Calculated properties

ORb2Se2Zn2 (C2/m, #12) was studied in PBEsol, where its formation energy per atom equals -1.12 eV per atom.
Within rVV10, HfTi2S6 (P-31m) (remark: without LO-TO splitting) is found to have a highest optical phonon frequency at Γ of 332 cm^-1.
Within HSE06, BaPdSiSr (R3m, #160) is found to have a DOS within ~0.2 eV of EF of 0.536 states/eV per atom.
Within PBEsol, InIrLi2 (F-43m, #216) is found to have a volume of 15.1 Å^3/atom. As measured, InIrLi2 (Fm-3m) has a volume of 17.01 Å³/atom (diffraction).
Within PBEsol, Ga6InP4Sb3 (Cm, #8) (remark: without LO-TO splitting) is found to have a highest optical phonon frequency at Γ of 353 cm^-1.
Al4As4BSb (Imm2, #44) (at 6 GPa) was studied in PBEsol (remark: doubtful), where its mean electronic dielectric constant ε∞ equals 10.39 and its static refractive index n(0) averaged over directions equals 3.223.
Within PBEsol, Mn3Nb2V (P4/mmm, #123) (+1% biaxial strain in the (110) plane) (remark: without LO-TO splitting) is found to have a highest optical phonon frequency at Γ of 330 cm^-1.
Pt2Zn2Sn (P-3m1) was studied in SevenNet-0 (machine-learned potential), where its arithmetic mean of the Voigt and Reuss shear moduli equals 17.72 GPa, its Young's modulus (Voigt–Reuss–Hill average) equals 50.66 GPa, its second-order elastic constant C11 equals 145.5 GPa, its second-order elastic constant C12 equals 104.4 GPa, its second-order elastic constant C13 equals 105.0 GPa and its second-order elastic constant C33 equals 151.2 GPa.
Within PBEsol, MgO8P2Sn (C2/m, #12) is found to have an arithmetic mean of the Voigt and Reuss shear moduli of 60.14 GPa, a Young's modulus (Voigt–Reuss–Hill average) of 145.2 GPa, a Poisson's ratio (Hill) of 0.207, a longitudinal sound velocity vl (polycrystalline) of 6.370 km s⁻¹ and a speed of sound (shear waves, polycrystal) of 3.871 km s⁻¹.
C4Ta3Zr (Pmmm, #47) was studied in HSE06, where its bulk modulus equals 321 GPa.
Within HSE06, GaAlSb2 (P2/m) is found to have a computed VBM–CBM gap of 0.43 eV.
Se4SnTi (C2/m, #12) (+1.2% biaxial strain in the (100) plane) was studied in rVV10, where its distance from Sn to its farthest first-shell neighbor equals 2.834 Å and its strain perpendicular to the (100) plane equals -1.580 %.
GeSr2Zn3 (Pmm2, #25) was studied in AM05, where its formation energy per atom equals -0.31 eV per atom.
Within PBEsol, As2Ga2InP (I-4m2, #119) is found to have a harmonic mean of the directional hole effective masses of 0.069 mₑ, an arithmetic mean of the Voigt and Reuss shear moduli of 37.86 GPa, a Young's modulus (Voigt–Reuss–Hill average) of 95.85 GPa, a second-order elastic constant C11 of 126.0 GPa and a second-order elastic constant C12 of 26.83 GPa.
Within r²SCAN+SOC, delafossite CuO2Y (R-3m, #166) (+2% biaxial strain in the (11-20) plane) is found to have a volume of 15.7 Å^3/atom.
Within PBEsol, Au5In (C2/m, #12) is found to have a formation energy per atom of -0.09 eV per atom.
CuPtW (P4/nmm, #129) was studied in HSE06 (remark: without LO-TO splitting), where its highest optical phonon frequency at Γ equals 228 cm^-1.
InIr5 (P-62m, #189) was studied in LDA (VWN), where its DOS within ~0.2 eV of EF equals 0.920 states/eV per atom.
Mg8SSeTe6 (Pm, #6) was studied in PBEsol, where its mean electronic dielectric constant ε∞ equals 5.416 and its static refractive index n(0) averaged over directions equals 2.327.
Within PBEsol, CuMoNbTi (F-43m, #216) (-1% biaxial strain in the (001) plane) is found to have a lowest zone-center optical phonon frequency (negative if imaginary) of 169.0 cm^-1.
Within v2-sregTM, dinickel boride (I4/mcm, #140) (+2% biaxial strain in the (001) plane) is found to have a DOS within ~0.2 eV of EF of 0.674 states/eV per atom.
N4Sc2ZnZr (I-4, #82) was studied in PET-MAD-S 1.6 (machine-learned potential), where its volume equals 14.1 Å^3/atom.
Within PBEsol, MgCdSnSe2S (Cm) is found to have a bulk modulus of 66 GPa.
Within TM, Al3AsGaPSb2 (Amm2, #38) is found to have a harmonic mean of the directional hole effective masses of 0.200 mₑ.
Within r²SCAN+rVV10+SOC, PbAs2S4 (R-3m) is found to have an average electron effective mass of 0.24 mₑ.
Within PBEsol, AuBaSn (P63/mmc, #194) (+0.75% biaxial strain in the (11-20) plane) is found to have a lowest zone-center optical phonon frequency (negative if imaginary) of 37.59 cm^-1.
CsKLi2ZrSe4 (P2) was studied in CAM-B3LYP (remark: doubtful: it includes the strain energy of another functional's geometry), where its enthalpy of mixing ΔH_mix from the C222 end members Cs2Li2ZrSe4 and K2Li2ZrSe4 equals 4.409 meV atom⁻¹.
Al4PAs3 (P-4m2) (+1% biaxial strain in the (001) plane) was studied in HSE06, where its computed Eg (direct) equals 2.036 eV.
tungsten triselenide (Im-3, #204) was studied in GAM (remark: without LO-TO splitting), where its highest optical phonon frequency at Γ equals 244 cm^-1.
RuCu (I41/amd) was studied in LDA (remark: doubtful: it includes the strain energy of another functional's geometry), where its formation energy per atom equals 0.27 eV per atom.
Within r2SCAN, Ti4ZnInO2 (P-6m2) (+2.4% biaxial strain in the (10-10) plane, other dimensions held) is found to have a DOS within ~0.2 eV of EF of 0.701 states/eV per atom, a strain energy of 16.20 meV atom⁻¹ and an avg. in-plane stress (+ = tension) of 7.526 GPa.
Within mBEEF, AlGa2N3 (Imm2, #44) (-1% biaxial strain in the (001) plane) is found to have a strain energy of 2.628 meV atom⁻¹ and an avg. in-plane stress (+ = tension) of -3.151 GPa.